{"formula": "Ge2Si7C", "sg": "R3m", "xc": "DFT-r2SCAN", "energy of formation [eV per atom]": 0.2}
{"formula": "TaAu6Ag", "sg": "C2/m", "xc": "DFT-r2SCAN", "theoretical band gap [eV]": 0.0}
{"formula": "HfRh4In2Si", "sg": "P4/mmm", "case": "+2% biaxial strain parallel to (001)", "xc": "rVV10", "density of states within about 0.2 eV of the Fermi level [states/eV per atom]": 0.627}
{"formula": "Li5HF4", "sg": "R-3m", "case": "+1.5% biaxial strain parallel to (0001)", "xc": "DFT-PBEsol", "volume [Å³ per atom]": 8}
{"formula": "HfSn3S7Se", "sg": "R3m", "case": "-2.4% biaxial strain parallel to (0001)", "xc": "SCAN", "mean electron mass [electron masses]": 0.40}
{"formula": "L12 Ni3Sn", "sg": "Pm-3m", "case": "-0.5% biaxial strain parallel to (001)", "xc": "DFT-HSE06", "remark": "doubtful: the average over energy may be far from the value at the Fermi level itself, and can even change the other way", "density of states within about 0.2 eV of the Fermi level [states/eV per atom]": 0.330}
{"formula": "Zr2Te", "sg": "Cmcm", "case": "+3% equibiaxial strain in (010), other strain components zero", "xc": "DFT-r2SCAN", "theoretical band gap [eV]": 0.0}
{"formula": "Zn3Cd5Se4Te4", "sg": "Cm", "xc": "DFT-PBEsol", "onset of strong absorption (10 per μm) [eV]": 2.290, "reflectance at 589 nm [%]": 28.84, "refractive index at 589 nm": 3.285, "extinction coefficient at 589 nm": 0.323, "refractive index at 193 nm": 1.529, "extinction coefficient at 193 nm": 2.173}
{"formula": "ScTi5N6", "sg": "C2/m", "xc": "DFT-r2SCAN", "lattice constant a [Å]": 5.242, "lattice constant b [Å]": 9.076, "lattice constant c [Å]": 5.242, "density [g/cm³]": 5.203, "mean distance to the nearest neighbour [Å]": 2.116, "β of the conventional cell [°]": 109.5}
{"formula": "MgHF", "sg": "Pmn21", "xc": "WC", "remark": "doubtful", "mean electron mass [electron masses]": 0.75}
{"formula": "NiAu8", "sg": "I4/mmm", "case": "+1% [100] uniaxial strain", "xc": "DFT-PBEsol", "density of states within about 0.2 eV of the Fermi level [states/eV per atom]": 0.401, "energy relative to the unstrained cell [meV/atom]": 0.296, "uniaxial stress, positive in tension [GPa]": 0.634}
{"formula": "C2N2S2Se", "sg": "Pnma", "xc": "DD-RSH-CAM", "theoretical smallest direct gap [eV]": 4.686}
{"formula": "CaCdPH", "sg": "R-3m", "case": "lattice parameters set to CaZnPH values", "xc": "DFT-PBEsol", "theoretical band gap [eV]": 0.3}
{"formula": "rhombohedral arsenic tritelluride", "xc": "HSE06+D3", "volume [Å³ per atom]": 27, "expt.": "As2Te3 (C2/m): volume 28.45 Å³/atom (diffraction)"}
{"formula": "B3Sb2As", "sg": "P3m1", "xc": "DFT-r2SCAN", "volume [Å³ per atom]": 17}
{"formula": "Hf2NbSi2Ge", "sg": "Cmmm", "case": "lattice parameters set to Hf2VSi2Ge values", "xc": "DFT-PBEsol", "remark": "doubtful", "density of states within about 0.2 eV of the Fermi level [states/eV per atom]": 0.466}
{"formula": "NbVN2", "sg": "Pmm2", "xc": "DFT-r2SCAN", "density of states within about 0.2 eV of the Fermi level [states/eV per atom]": 0.107}
{"formula": "Sn2Mg2SeTe3", "sg": "P3m1", "xc": "r2SCAN+rVV10", "volume [Å³ per atom]": 37}
{"formula": "C3H6MoN2O6", "sg": "P21/m", "xc": "evGW0@r2SCAN", "theoretical band gap [eV]": 6.0}
{"formula": "Fr2PdF5", "sg": "P4/mmm", "case": "-0.5% biaxial strain parallel to (001)", "xc": "PET-MAD-S 1.6 (machine-learned potential)", "volume [Å³ per atom]": 22}
{"formula": "ZrAu3S4", "sg": "P-43m", "xc": "PET-OMat-S (machine-learned potential)", "bulk modulus [GPa]": 33}
{"formula": "Cr2NiAu", "sg": "P4/mmm", "case": "+1.2% [110] uniaxial strain", "xc": "DFT-HSE06", "theoretical band gap [eV]": 0.0}
{"formula": "Ni2Pd2Sn3", "sg": "Amm2", "case": "on the lattice of Ni2Cu2Sn3", "xc": "DFT-PBEsol", "bulk modulus [GPa]": 151}
{"formula": "CTi2", "sg": "P-3m1", "case": "lattice parameters set to CV2 values", "xc": "DFT-PBEsol", "theoretical band gap [eV]": 0.0}
{"formula": "Au2In", "sg": "P63/mmc", "xc": "SevenNet-l3i5 (machine-learned potential)", "energy of formation [eV per atom]": -0.1}
{"formula": "BaSe2S", "sg": "P-421m", "xc": "MACE-MPA-0 (machine-learned potential)", "energy of formation [eV per atom]": -1.0}
{"formula": "Cr8Ru", "sg": "I4/mmm", "xc": "DFT-r2SCAN", "volume [Å³ per atom]": 12}
{"formula": "YBiCu2Te4", "sg": "P2/m", "xc": "AM05", "remark": "doubtful", "mean electron mass [electron masses]": 0.51}
{"formula": "InAl4P4N", "sg": "Imm2", "xc": "DFT-r2SCAN", "transverse speed of sound in a polycrystal [km/s]": 4.104, "elastic Debye temperature [K]": 508.7}
{"formula": "Mn6CAs2", "sg": "P-31m", "case": "at 10 GPa", "xc": "DFT (LDA)", "remark": "doubtful", "net moment [μB per atom]": 0.0}
{"formula": "Ge2CdO2I2", "sg": "C2/m", "xc": "DSH", "theoretical band gap [eV]": 3.2}
{"formula": "SrCu2GeSb2", "sg": "P-3m1", "case": "+1% biaxial strain parallel to (0001)", "xc": "PET-MAD-S 1.6 (machine-learned potential)", "volume [Å³ per atom]": 23}